Simulation summary

Formula & Symmetry & Case & Theory & Remark & Result & experiment \\
\hline
tetragonal BaTiO3 & P4mm, No. 99 & neutral titanium vacancy defect, 40 atoms per supercell & LDA & - & total spin moment per cell 3.908 μ_B; maximum site-projected spin moment 0.538 μ_B & - \\
ZrTiN2 & P4/mmm & - & GGA-PBE & - & cell parameter a 3.148 Å; c 4.440 Å & - \\
trigonal Al2PSb & P3m1, No. 156 & (11-20) facet, d_slab = 8.2 Å & PET-MAD-S 1.6 (machine-learned potential) & - & surface energy σ 0.55 J/m² & - \\
tetragonal ThSiS & I4/mmm, No. 139 & neutral thorium vacancy defect, 30-atom supercell, elemental reference states & LDA & doubtful: it includes the strain energy of another functional's geometry & E_form 5.39 eV & - \\
trigonal K2GeF6 & - & (10-10) facet, d_slab = 19.5 Å & RPBE & - & IP 6.97 eV & - \\
hcp Sc & P63/mmc & - & PET-MAD-S 1.6 (machine-learned potential) & - & V/N 25.2 Å³ per atom & volume = 24.97 Å³/atom (diffraction) \\
cubic AlAs & Pa-3, No. 205 & neutral native aluminum interstitial, 32 atoms per supercell & GGA-PBEsol & - & maximum displacement of a host atom from its unrelaxed position 1.692 Å & - \\
orthorhombic IrNiSi2 & Pmn2_1, No. 31 & - & GGA-PBE & - & electronic DOS in a window of about ±0.4 eV centered on the Fermi energy 0.222 states/eV per atom & - \\